DFT results

crystal, space group, system, method, result, lab value
Nb5Si3, Fmmm, "Zn substituting for Si (10-fold site), 1 in 12", MACE-MPA-0 (machine-learned potential), ΔE_sub 1.77 eV, -
ZnTe(110) surface, F-43m, 6.4 Å slab, r2SCAN+D3(BJ), ionization potential (IP) 5.41 eV, ionisation energy = 5.75 eV ((110) face)
VF4, -, sheet, DFT-PBEsol, conduction band minimum below the vacuum level 6.64 eV, -
ZrTiN2, R-3m, "neutral Ti-on-Zr antisite, 32-atom cell", DFT-PBE, average outward breathing displacement of the defect's nearest neighbours -0.058 Å; maximum host-atom displacement Δr_max 0.064 Å, -